First-principles data

ordered Si0.5Ge0.5 (R-3m, #166), +1.5% biaxial strain in the (0001) plane
functional: PW91
mean atomic volume: 22.7 Å^3/atom

willemite-II Si3N4 (I-43d, #220), +1.6% uniaxial strain along [001]
functional: HSE06@PBE
calculated minimum direct band gap: 5.638 eV
observed: unstrained Si3N4 (γ, spinel, Fd-3m): band gap = 5.05 eV (direct)

Cu2O (R-3m, #166)
functional: GGA-PBEsol
lowest Γ-point phonon frequency excluding acoustic modes (imaginary reported as negative): 72.65 cm^-1

In2Te5 (I4/m), +2.25% uniaxial strain along [001]
functional: PBE+D3(BJ)+SOC
calculated minimum direct band gap: 0.816 eV

beta-K2SO4-type Ba2SiO4
functional: SevenNet-0 (machine-learned potential)
mean atomic volume: 16.7 Å^3/atom
observed: volume = 15.84 Å³/atom (diffraction)

Ti4CrFe2Pt (R3m, #160)
functional: SevenNet-0 (machine-learned potential)
elastic tensor component C44: 39.23 GPa

SnZrGe2Se8 (Pmm2, #25), at 8 GPa
functional: r2SCAN+rVV10
N(E) within ~0.4 eV of E_F: 0.366 states/eV per atom

GeBiSbS4 (I-4m2, #119), on the lattice of GeBiSbSe4
functional: GGA-PBEsol
mean nearest-neighbor separation: 2.783 angstrom
first-shell ⟨d⟩ at the S site: 2.835 angstrom

GaB3SbAs3 (Ima2, #46)
functional: MACE-MPA-0 (machine-learned potential)
mean atomic volume: 17.1 Å^3/atom

MoFeNi2 (Pmmm, #47), +1% biaxial strain in the (001) plane
functional: GGA-PBEsol
N(E) within ~0.4 eV of E_F: 0.993 states/eV per atom
maximum local spin moment: 2.266 μ_B
E(ε) − E(0): 3.184 meV atom⁻¹
mean in-plane stress σ_∥ (positive = tensile): 4.575 GPa

Ba2PCl (R-3m), +3% biaxial strain in the (10-10) plane, other dimensions held
functional: HSE06@PBE
calculated minimum direct band gap: 1.950 eV

PrBiTe2Cl2 (P4mm, #99), +1% uniaxial strain along [110], other dimensions held
functional: PBE+D3
maximum local spin moment: 2.132 μ_B

ordered Na2S0.5Se0.5 (P4/mmm, #123), -1% biaxial strain in the (001) plane
functional: PBE0@PBE
calculated band gap E_g: 3.91 eV

Nb2V2CN3 (Cmmm, #65)
functional: GGA-PBEsol
a-axis lattice constant: 6.058 angstrom
cell length b: 8.525 angstrom
lattice constant c: 3.014 angstrom
crystal density: 7.291 g/cc
mean nearest-neighbor separation: 2.100 angstrom

CdGeCl6, nanosheet
functional: WC
electron affinity χ: 5.00 eV

BiSbSTe2 (R3m)
functional: PET-OMat-S+D3(BJ) (machine-learned potential)
lowest Γ-point phonon frequency excluding acoustic modes (imaginary reported as negative): 41.72 cm^-1

TaWCo4 (F-43m, #216)
functional: EAM (force field)
bulk modulus B_0: 208 GPa

ordered Cs0.5K0.5F (P4/mmm, #123)
functional: GGA-PBE
remark: doubtful
harmonic mean of the directional hole effective masses: 1.787 m_0

NbW2Si6 (C2/m, #12)
functional: GGA-PBE
a-axis lattice constant: 8.613 angstrom
cell length b: 3.245 angstrom
lattice constant c: 9.748 angstrom
crystal density: 8.276 g/cc
mean nearest-neighbor separation: 2.643 angstrom
conventional unit-cell parameter β: 112.1 °

Hf3ZrSi4S4 (I4mm, #107), -1.6% biaxial strain in the (100) plane
functional: CHGNet 0.3.0+D3(BJ) (machine-learned potential)
E(ε) − E(0): 7.270 meV atom⁻¹
mean in-plane stress σ_∥ (positive = tensile): -4.267 GPa

VS2, sheet, +1.2% biaxial strain in its plane
functional: r²SCAN
remark: doubtful
N(E) within ~0.2 eV of E_F: 0.311 states/eV per atom
maximum local spin moment: 0.930 μ_B

Ca2FeO3Cl, nanosheet, -2% biaxial strain in its plane
functional: GGA-PBE
mean nearest-neighbor separation: 2.178 angstrom
distance between the outermost atomic planes: 12.12 angstrom
minimum distance from Fe to its nearest neighbors: 1.895 angstrom
distance from iron to the furthest atom in its first coordination sphere: 1.953 angstrom

TaNb2VO10 (Pm), -1.5% uniaxial strain along [100]
functional: PBE+D3(BJ)
remark: doubtful
harmonic mean of the directional hole effective masses: 2.360 m_0

InNbO4 (I-4m2, #119), at 15 GPa
functional: GGA-PBEsol
crystal density: 5.876 g/cc
mean nearest-neighbor separation: 1.961 angstrom
shortest interatomic distance involving In: 2.023 angstrom